compound & space group & system & method & remark & result & observed \\
\hline
CuAg$_2$Se & C2/m & - & MACE-MPA-0 (machine-learned potential) & - & Hill shear modulus 11.96 GPa; VRH-averaged elastic modulus E 33.66 GPa; ν (Hill average) 0.407; polycrystalline longitudinal sound velocity 3.077 km s⁻¹; v$_t$ (polycrystal) 1.219 km s⁻¹; θ$_D$ from elastic constants 155.6 K & - \\
strontium manganite (SrMnO$_3$) & R$\bar{3}$c & - & MS-B86bl & not the ground state & maximum atom-resolved spin moment 2.686 Bohr magnetons & SrMnO3 (cubic perovskite, Pm-3m): ordered moment = 2.6 μB (for Mn) \\
Ru5Rh & C2/m & +2.4% biaxial strain in the (001) plane, other dimensions held & r²SCAN & - & mean density of states in a window of roughly ±0.4 eV centred on E$_F$ 0.938 states/eV per atom; mean in-plane normal stress in the tension-positive convention 16.22 GPa & - \\
RuPdP & F$\bar{4}$3m & - & MS1 & - & formation enthalpy -0.45 eV per atom & - \\
Mg$_3$Ag$_4$Al & I4/mmm & - & GGA-PBEsol & - & formation enthalpy -0.24 eV per atom & - \\
ScTiCu$_2$Si$_2$ & P2$_1$/m & - & r²SCAN & - & formation enthalpy -0.61 eV per atom & - \\
Al$_6$Te$_2$Se$_3$S & P3m1 & - & r²SCAN+D3(BJ) & - & cell volume per atom 26.3 Å^3/atom & - \\
SnHg$_5$S$_3$TeSe$_2$ & Cm & - & PET-OMat-S (machine-learned potential) & - & lowest optical phonon frequency at Γ (imaginary shown as negative) -93.17 cm⁻¹ & - \\
Sn$_2$Ge$_2$SeTe$_3$ & I4/mmm & - & TM & doubtful: it includes the strain energy of another functional's geometry & formation enthalpy -0.17 eV per atom & - \\
CO2-III & Cmce & +2.25% biaxial strain in the (010) plane, other dimensions held & r²SCAN+D4 & - & strain energy per atom 0.883 meV atom⁻¹; mean in-plane normal stress in the tension-positive convention 0.391 GPa & - \\
In$_3$GaPAs$_3$ & P3m1 & ε$_{biax}$ = +0.75% in the (0001) plane & PBE0 & - & calculated smallest direct gap 1.137 eV & - \\
Ti$_4$Ir$_2$Si$_3$Ge & Immm & - & r²SCAN & - & formation enthalpy -0.90 eV per atom & - \\
BaAuZn$_2$Ge & I4mm & - & GGA-PBEsol & without LO-TO splitting & maximum zone-center phonon frequency (no LO-TO splitting) 184 cm⁻¹ & - \\
cobalt phosphoselenide (CoPSe) & P2$_1$/c & ε$_{biax}$ = -1.2% in the (100) plane & GGA-PBEsol & - & strain energy per atom 5.284 meV atom⁻¹; mean in-plane normal stress in the tension-positive convention -4.889 GPa & - \\
SrLiP & P6$_3$/mmc & - & HSE & - & calculated smallest direct gap 2.160 eV & - \\
Ag$_4$Ge$_2$S$_4$TeSe & Cm & ε$_{biax}$ = -2% in the (001) plane & AM05 & - & effective mass of electrons 0.11 mₑ & - \\
Hf$_3$TiBi$_2$As$_2$ & P3m1 & - & GGA-PBEsol & without LO-TO splitting & maximum zone-center phonon frequency (no LO-TO splitting) 282 cm⁻¹ & - \\
Cd$_5$BeS$_3$Te$_3$ & Cm & ε$_{biax}$ = -1.2% in the (001) plane & HSE & - & calculated band gap 1.64 eV & - \\
TiRh$_4$Zn$_2$Ge & P4/mmm & P4/mmm ordering, 67% unlike pairs & SevenNet-l3i5 (machine-learned potential) & - & cell volume per atom 14.0 Å^3/atom & - \\
YbFe$_2$O$_4$ & R$\bar{3}$m & - & CHGNet 0.3.0 (machine-learned potential) & - & cell volume per atom 12.8 Å^3/atom & volume = 12.33 Å³/atom (diffraction) \\
CdC$_2$N$_2$S$_2$ & C2/c & - & r²SCAN & - & mean distance between the cadmium site and the 4 closest atoms 2.414 Å & - \\
C$_{10}$H$_6$Cl$_2$N$_2$S$_2$ & P$\bar{1}$ & 1 GPa & optB88-vdW & - & calculated band gap 2.24 eV & - \\
CaNi2AlGa & I-4m2 & - & BEEF-vdW & - & calculated band gap 0.00 eV & - \\
RbLiSe & P4/nmm & uniaxial strain ∥ [100]: -1.2% & rev-vdW-DF2 & - & lowest optical phonon frequency at Γ (imaginary shown as negative) 65.22 cm⁻¹ & - \\